DFT results

With rev-vdW-DF2, we obtain for WAsF in P-6m2 (on the lattice of WPF) a D(E) averaged from about 0.2 eV below to about 0.2 eV above E_F of 0.861 states/eV per atom.

With MACE-MPA-0 (machine-learned potential), we obtain for KLaTi₂O₆ in Fm-3m a heat of formation of -3.1 eV atom⁻¹.

Calculations on BaSrTiSnO6 in P4/nmm with GGA-PBE (remark: doubtful) yield an electron effective mass of 0.47 mₑ.

Calculations on ordered Zr₀.₂₅Ti₀.₇₅O₂ in P-4m2 (+1.5% uniaxial strain along [001]) with PET-MAD-S 1.6 (machine-learned potential) yield an average volume per atom of 12 A^3/atom.

As measured, Cu2S (P43212) has a volume of 15.02 Å³/atom (diffraction). Calculations on Cu2S in Pn-3m with revPBE yield an average volume per atom of 21 A^3/atom.

In the lab, unstrained GaP (F-43m) shows an electronic permittivity of 9.08 and a refractive index of 3.2 (optical region). With GGA-PBE, we obtain for zinc blende gallium phosphide (+2.4% biaxial strain in the (001) plane, other dimensions held) (remark: doubtful) an average ε_∞ of 11.24 and a polarization-averaged long-wavelength refractive index of 3.353.

Calculations on KYSi₂O₆ in I-42m with MACE-MPA-0+D3(BJ) (machine-learned potential) yield an isotropic shear modulus μ (Hill approximation) of 161.0 GPa, a Hill Young's modulus E_H of 391.1 GPa, a C11 of 497.1 GPa, a C12 of 41.05 GPa, a C13 of 163.1 GPa and a C33 of 328.7 GPa.

Calculations on IrCo in Pm (-1% biaxial strain in the (010) plane) with PET-OMat-S (machine-learned potential) yield an average volume per atom of 13 A^3/atom.